We ran PBEsol+SOC on orthorhombic cobalt nickel silicide (CoNiSi) (No. 62) and found that its density of states N(E) averaged over approximately E_F ± 0.4 eV is 0.789 states/eV per atom. When the (1 1 0) face of cubic rubidium cobalt hydride (Rb3CoH6) (No. 225) (6.0 Å thick) is calculated with HSE06, the film thickness (nucleus to nucleus) is 4.454 Å and the min. internuclear distance is 1.531 Å. We ran LDA on substitutional cadmium on the gallium site (Cd_Ga) in orthorhombic La2GaAl5 intermetallic (No. 38) (site fraction 1/4) (remark: doubtful: it includes the strain energy of another functional's geometry) and found that its substitutional energy is 0.74 eV. We ran r2SCAN+D4+SOC on AgZn2Ga (P4/mmm) and found that its mean atomic volume is 15.5 Å³ per atom. We ran r2SCAN+SOC on trigonal calcium scandium copper germanide (CaScCu2Ge2) (No. 164) and found that its density of states N(E) averaged over approximately E_F ± 0.4 eV is 0.345 states/eV per atom. When the (0 0 1) face of monoclinic yttrium zirconium nitride (Y2Zr2N3) (No. 12) (5.5 Å thick) is calculated with PBEsol, the density of states N(E) averaged over approximately E_F ± 0.2 eV is 0.968 states/eV per atom. When the (11-20) surface of YNi2CuGa4 (R-3m) (10.1 Å film) is calculated with vdW-DF2, the work function is 4.50 eV. When triclinic cadmium magnesium zinc oxide (Cd4MgZn3O8) (No. 1) is calculated with MACE-MPA-0 (machine-learned potential), the bulk elastic modulus is 106 GPa. When Mn2RhAuSb2 (P-4m2) is calculated with PBEsol (remark: doubtful: the cell and its end members may not have kept one structure), the mixing enthalpy with respect to F-43m MnRhSb and F-43m MnAuSb is -47.19 meV atom⁻¹. We ran r²SCAN on substitutional silicon on the arsenic site (Si_As) (site 1 of 3) in trigonal B6PAs3Sb2 (No. 156) (site fraction 1/12) and found that its substitutional energy is 0.62 eV. We ran r²SCAN on rhombohedral Y2SbTe (No. 166) and found that its formation energy per atom is -1.53 eV atom⁻¹. When the (1 0 1) face of tetragonal MgHf2Ir3 intermetallic (No. 123) (15.0 Å thick) is calculated with HSE06, the work function is 3.47 eV. When the (11-20) face of trigonal cesium gallium bismuth hydride (CsGaBiH) (No. 156) (6.8 Å thick) is calculated with MGGAC, the ionisation energy is 3.97 eV. We ran r2SCAN+D3(BJ)-ATM on the (0 1 0) face of orthorhombic sodium platinum sulfide (Na2PtS2) (No. 71) (13.2 Å thick) and found that its surface energy is 0.59 J/m^2. When Sn substituting for Ga in RuCoGaGe (F-43m) (1 in 8) is calculated with r²SCAN, the cell parameter a is 5.920 Å, the doped-site bond distance d_avg, averaged over the 8 nearest neighbours is 2.612 Å and the ΔV_atom/V_atom is 1.941 %. When Mg2InY3Zn3 (Amm2) is calculated with OFR2, the density of states N(E) averaged over approximately E_F ± 0.4 eV is 0.622 states/eV per atom. When tetragonal AgRhAl4Cu4 intermetallic (No. 83) is calculated with PET-MAD-S 1.6 (machine-learned potential), the bulk elastic modulus is 132 GPa. We ran r²SCAN on the neutral hydrogen interstitial (H_i) in rhombohedral CsAcSSe (No. 160) (vs. pure elements, 28 atoms/cell) and found that its ΔE_f is 1.83 eV. We ran r2SCAN+D3(BJ)-ATM on the (1 1 0) face of orthorhombic calcium lanthanum germanide (Ca3LaGe2) (No. 26) (4.2 Å thick) (remark: doubtful: it includes the strain energy of another functional's geometry) and found that its surface energy is 0.80 J/m^2. When Y8Sb3PTe4 (R-3m) is calculated with BEEF-vdW, the density of states N(E) averaged over approximately E_F ± 0.4 eV is 0.413 states/eV per atom. We ran r2SCAN-L on the (100) surface of YNiZn3 (P21/m) (12.1 Å film) (remark: doubtful: it includes the strain energy of another functional's geometry) and found that its surface energy is 1.01 J/m^2. When substitutional tungsten on the silicon site (W_Si) (4-fold site) in hexagonal platinum silicide (Pt2Si3) (No. 194) (site fraction 1/18) is calculated with HSE06 (remark: doubtful: it includes the strain energy of another functional's geometry), the substitutional energy is 2.87 eV. We ran MS-PBEl on substitutional gold on the iridium site (Au_Ir) in rhombohedral Y2IrNi3 intermetallic (No. 166) (site fraction 1/4) and found that its density of states N(E) averaged over approximately E_F ± 0.4 eV is 0.769 states/eV per atom. When substitutional phosphorus on the selenium site (P_Se) (next to 1 Cd, 2 In and 1 Li) in monoclinic lithium cadmium indium selenide (LiCdInSe3) (No. 8) (site fraction 1/18) is calculated with PBEsol, the substitutional energy is 2.08 eV. When a neutral chromium self-interstitial (Cr_i) in rhombohedral TlCrC2O6 (No. 148) (30-atom supercell) is calculated with AM05, the cell spin magnetic moment is 15 Bohr magnetons and the largest local spin magnetic moment μ_spin is 4.043 Bohr magnetons. When a sheet of YBiO2I2 (P4mm) (2 layers) is calculated with MACE-MPA-0+D3(BJ) (machine-learned potential), the cleaving energy is 0.32 J/m^2. We ran PET-MAD-S 1.6 (machine-learned potential) on substitutional hafnium on the lead site (Hf_Pb) in orthorhombic lead oxide (PbO2) (No. 62) (site fraction 1/8) and found that its substitutional energy is -8.12 eV. We ran r²SCAN on the (010) surface of NiV2Se4 (C2/m) (8.3 Å film) and found that its work function is 5.01 eV. We ran HSE06 on the (1 1 0) face of C54 TiSi2 (6.2 Å thick) and found that its density of states N(E) averaged over approximately E_F ± 0.2 eV is 0.294 states/eV per atom. We ran r²SCAN on substitutional phosphorus on the selenium site (P_Se) in hexagonal potassium copper selenide (KCuSe) (No. 194) (site fraction 1/8) and found that its cell parameter a is 4.118 Å, its lattice constant c is 9.789 Å, its doped-site bond distance d_avg, averaged over the 3 nearest neighbours is 2.229 Å and its ΔV_atom/V_atom is -0.451 %. When substitutional gallium on the indium site (Ga_In) in monoclinic scandium indium nitride (Sc2InN3) (No. 10) (site fraction 1/4) is calculated with PBEsol, the substitutional energy is -0.53 eV. Measurements on CaF2 (Pnma) find a = 6.018, b = 3.614, c = 7.023 Å (single crystal, single-crystal X-ray diffraction, on the paper's own axes). We ran HSE06 on PbCl2-type CaF2 and found that its cell parameter a is 5.961 Å, its lattice parameter b is 3.608 Å and its lattice constant c is 7.015 Å.